Computed values

According to r2SCAN+rVV10, HgCdSeS (space group Cc) has a formation energy of -0.48 eV atom⁻¹. According to HSE06 hybrid DFT, beta-ZnC₂O₄ (remark: relaxed again to a volume 8% larger than its try's) has a Heyd–Scuseria–Ernzerhof (HSE06) bulk modulus B of 45 GPa, a shear modulus calculated with the HSE06 hybrid functional of 30 GPa and a Young's modulus calculated with HSE06 of 73 GPa. At the r2SCAN meta-GGA level, a (0 1 0) slab of intermetallic Hf₂NiGa₃ (space group Cm) (without spin polarization) shows a surface energy of 1.81 J/m^2. According to r2SCAN meta-GGA, intermetallic CaRh₃Ga₂ (space group P6/mmm) has a formation energy of -0.70 eV atom⁻¹. According to G0W0@r2SCAN, strontium niobium oxide (Sr₅Nb₄O₁₅) (space group P3̄c1) has a minimum over k of E_c(k) − E_v(k) in r2SCAN-based G0W0 of 4.90 eV and a difference between the direct and fundamental band gaps (G0W0 from r2SCAN) of 0.04 eV. As measured, it has an optical gap of 4.04 eV (at an unstated temperature, from the onset of diffuse reflectance, on a powder). According to r2SCAN meta-GGA, a (0 1 1) slab of BaKPS₄ (space group Pnma) has a surface energy of 0.22 J/m^2. At the r2SCAN meta-GGA level, a (0 0 1) slab of scandium copper silicide (Sc₂CuSi₂) (space group C2/m) shows a surface energy of 1.48 J/m^2. According to r2SCAN+rVV10, chalcopyrite SnMgAs₂ has a ρ of 4.45 g/cm³, an energy relative to competing phases of -23 meV atom⁻¹ and an atomization energy per atom of 3.24 eV atom⁻¹. At the the RPA on a second structure type (on r2SCAN's orbitals) level, B1 TiC (type: zinc blende) shows a zinc-blende relative energy ΔE_ZB (RPA) of 719 meV atom⁻¹. According to r2SCAN meta-GGA, iron boride (Fe₃B₄) (space group Immm) has a formation energy of -0.15 eV atom⁻¹. According to r2SCAN meta-GGA, intermetallic ReRh₂Pt₂ (space group C2/m) has a ρ of 18.00 g/cm³, an energy relative to competing phases of 37 meV atom⁻¹, an atomization energy per atom of 6.06 eV atom⁻¹ and a DOS(E_F) of 1.17 per eV per atom. According to r2SCAN meta-GGA, tungsten aluminum germanide (WAl₆Ge) (space group P312) has a formation energy of -0.01 eV atom⁻¹. According to r2SCAN meta-GGA, HgCuAgSiS₄ (space group I4̄) has a formation energy of -0.45 eV atom⁻¹. According to diffusion Monte Carlo on cohesion (with LDA's fixed nodes), Sc₂OS₂ (space group C2/m) has an atomisation energy per atom calculated with diffusion QMC of 5.92 eV atom⁻¹. At the r2SCAN meta-GGA level, gallium aluminum arsenide (GaAl₃As₄) (space group P4̄3m) shows a shear modulus G of 45 GPa and a Young's modulus of 113 GPa. According to r2SCAN+U, nickel manganese indium oxide (NiMnIn₂O₆) (space group P2₁/c) has a calculated bandgap of 1.78 eV. At the rev-vdW-DF2 level, bismuth indium sulfide (Bi₃InS₆) (space group P2₁/m) shows a net magnetization of 0.00 μB per atom. According to HSE06 hybrid DFT, barium phosphide (BaP₃) (space group C2/m) has a calculated lowest direct bandgap of 0.56 eV. At the G0W0 with spin-orbit coupling level, Zn5TeSe4 (space group R3m) shows a calculated bandgap of 1.52 eV. At the r2SCAN+U level, barium chromium oxide (BaCr₂O₄) (space group Pmmn) shows a site magnetic moment (max.) of 2.42 Bohr magnetons, a saturation magnetization of 0.00 T and an energy of the lowest non-ferromagnetic order relative to the ferromagnetic state of -21 meV per magnetic atom. According to r2SCAN meta-GGA, intermetallic CaRhBi₂ (space group P4/nmm) has a volume of 25.8 Å^3/atom. At the r2SCAN+U+rVV10 level, rock-salt NiO shows a formation energy of -1.23 eV atom⁻¹. When it is measured, the formation enthalpy is -1.242 eV/atom (298.15 K). At the r2SCAN meta-GGA level, tantalum silicide (Ta₂Si) (space group I4/mcm) shows a K_0 of 229 GPa. According to r2SCAN meta-GGA, Ti2V3C4 (space group C2/m) has a net magnetization of 0.00 μB per atom.